Compound	Symmetry	Method	Remark	Result	observed
AlAsCa$_{2}$Si	P6$_{3}$/mmc	hybrid DFT (HSE06)	-	computed least direct gap 0.99 eV; density 2.82 g/cm³; energy above competing phases 67 meV/atom	-
LiIn2PTe2	I-4m2	hybrid DFT (HSE06)	-	computed least direct gap 1.61 eV	-
germanium(II) selenide (GeSe)	Cmc2$_{1}$	hybrid DFT (HSE06)	-	computed least direct gap 1.35 eV	GeSe (orthorhombic layered, Pnma): smallest direct gap 1.21 eV (300 K, photoreflectance)
Sr3PbSeS3	Pm-3m	hybrid DFT (HSE06)	-	computed least direct gap 1.99 eV	-
CsGeS$_{4}$Sb	P2$_{1}$	hybrid DFT (HSE06)	-	computed least direct gap 2.83 eV	-
Cu$_{2}$GeMgO$_{4}$	C2/m	hybrid DFT (HSE06)	-	computed least direct gap 2.45 eV	-
TiSnO3	I4/m	hybrid DFT (HSE06)	-	computed least direct gap 2.32 eV; computed band gap with spin-orbit coupling 2.31 eV	TiSnO3 (R-3): band gap 1.82 eV (powder, diffuse reflectance)
Al2CO	I-42d	hybrid DFT (HSE06)	-	computed least direct gap 3.26 eV; density 3.06 g/cm³; energy above competing phases 114 meV/atom	Al2CO (wurtzite, P63mc): density 3.09 g/cm³ (X-ray density)
GeSe2	Ibam	HSE06+D3	-	computed least direct gap 1.98 eV; computed band gap with spin-orbit coupling 1.49 eV; density 4.67 g/cm³; energy above competing phases 46 meV/atom	GeSe2 (P21/c): band gap 2.5 eV (crystalline); GeSe2 (amorphous): optical gap 2.24 eV (298 K, approximate); GeSe2 (orthorhombic): density 4.345 g/cm³
scheelite lanthanum orthoniobate	-	hybrid DFT (HSE06)	-	computed least direct gap 5.85 eV; computed band gap with spin-orbit coupling 5.77 eV	LaNbO4 (C2/c): optical gap 4.35 eV (from a fit that allows for excitons, at an unstated temperature, by diffuse reflectance, on a powder); LaNbO4 (monoclinic fergusonite, C2/c): band gap 4.35 eV (powder, UV-vis diffuse reflectance)
Br$_{8}$ErRb$_{5}$	C2/m	hybrid DFT (HSE06)	4f levels left out	computed least direct gap 5.15 eV	-
FeRu$_{3}$Si$_{4}$	R3	hybrid DFT (HSE06)	-	computed least direct gap 0.65 eV	-
Ga$_{2}$GeO$_{5}$	P2/m	hybrid DFT (HSE06)	-	computed least direct gap 4.06 eV	-
germanium(IV) oxide (GeO$_{2}$)	C2/m	B3LYP	-	computed least direct gap 5.09 eV; density 4.57 g/cm³; energy above competing phases 145 meV/atom	GeO2 (phase not stated): density 4.228 g/cm³ (given as specific gravity); GeO2 (rutile, P42/mnm): band gap 4.68 eV (10 K, optical absorption)
In$_{2}$S$_{4}$Te	I4/m	hybrid DFT (HSE06)	-	computed least direct gap 2.71 eV	-
F$_{5}$KNaNbO	Pna2$_{1}$	DFT (r2SCAN)	-	computed least direct gap 5.21 eV	-
Bi$_{12}$O$_{26}$Se$_{2}$Te$_{5}$Y$_{2}$	Fmm2	hybrid DFT (HSE06)	-	computed least direct gap 2.02 eV	-
MgSb$_{2}$Se$_{4}$	Pnma	hybrid DFT (HSE06)	-	computed least direct gap 1.45 eV; computed band gap with spin-orbit coupling 1.39 eV	-
Cs3CdGaS4	P212121	hybrid DFT (HSE06)	-	computed least direct gap 3.55 eV; density 3.73 g/cm³; energy above competing phases -8 meV/atom	-
wurtzstannite CZGeS	-	hybrid DFT (HSE06)	-	computed least direct gap 1.83 eV; computed band gap with spin-orbit coupling 1.83 eV; density 4.31 g/cm³; energy above competing phases -14 meV/atom	smallest direct gap 2.38 eV (300 K, electrolyte electroreflectance), band gap 2.04 eV (orthorhombic), density 4.34 g/cm³ (orthorhombic, experimental density)
GeN2S2O8F6	P21/c	hybrid DFT (HSE06)	-	computed least direct gap 3.56 eV	-
N$_{2}$OSrW	Pna2$_{1}$	r²SCANh	-	computed least direct gap 1.77 eV; computed band gap with spin-orbit coupling 1.74 eV; density 8.04 g/cm³; energy above competing phases -23 meV/atom	-
B$_{6}$Bi$_{5}$Cs$_{4}$Sb$_{6}$	F23	hybrid DFT (HSE06)	-	computed least direct gap 0.82 eV; density 5.03 g/cm³; energy above competing phases 30 meV/atom	-
AlLiO$_{6}$Te$_{2}$	R3	HSE06+D3	-	computed least direct gap 4.83 eV; density 4.83 g/cm³; energy above competing phases 62 meV/atom	-